Calculated properties

formula	space group	system	functional	ΔHf [eV atom⁻¹]	experimental value
monoclinic K2ZnSiS4	No. 15	-	DFT-HSE06	-1.16	-
BaGaSnH	R3m	-	DFT-r2SCAN	-0.55	-
Tl4CdNb2O8	C2/m	-	DFT-HSE06	-1.69	-
vulcanite copper monotelluride	-	-	r²SCAN+D4	-0.06	formation enthalpy = -6 kcal/mol, or -0.13 eV/atom (298 K)
orthorhombic NaB3C	No. 62	-	DFT-r2SCAN	-0.07	-
tetragonal Ti2In5 intermetallic	No. 127	-	DFT-r2SCAN	-0.25	-
monoclinic W3Si4O8S6	No. 12	-	r²SCAN+rVV10	-2.10	-
tetragonal ReRu2GaGe4 (rhenium ruthenium gallium germanide)	No. 118	-	DFT-r2SCAN	-0.22	-
rhombohedral RbB2AsO6	No. 148	-	DFT-r2SCAN	-2.08	-
tetragonal Zr5Al3 intermetallic	No. 140	-	DFT-r2SCAN	-0.43	formation enthalpy = -384 kJ/mol (Knudsen effusion)
triclinic MgNiP2O7	No. 1	-	r²SCAN+U	-2.46	-
orthorhombic H4BN	No. 38	-	r²SCAN+rVV10	-0.41	-
hexagonal Re2OsIr intermetallic	No. 187	-	DFT-r2SCAN	-0.16	-
tetragonal Mg2Zn2Te3I2	No. 119	-	r²SCAN+rVV10	-0.84	-
orthorhombic barium nickelate (BaNiO3)	No. 62	no spin	r²SCAN+U	-1.88	-
monoclinic MgPtO3 (magnesium platinum oxide)	No. 12	-	DFT-r2SCAN	-1.52	-
B2 NiGa	No. 221	-	DFT-PBEsol	-0.41	formation enthalpy = -91 kJ/mol (B2)
MgBe4Se4S	R3m	-	r²SCAN+rVV10	-1.06	-
Sc3S4	I-43d	-	DFT-r2SCAN	-2.01	-
Lu2Sn2O7	Fd-3m	-	DFT-HSE06	-2.61	-
monoclinic HgGe2(BO3)2	No. 14	-	DFT-HSE06	-1.76	-
Cu2In3Sn	Fmm2	-	DFT-r2SCAN	0.01	-
monoclinic cadmium thioaluminate (CdAl2S4)	No. 7	-	DFT-r2SCAN	-1.16	-
hexagonal CsCoMn2O6 (cesium cobalt manganese oxide)	No. 193	-	r²SCAN+U	-1.81	-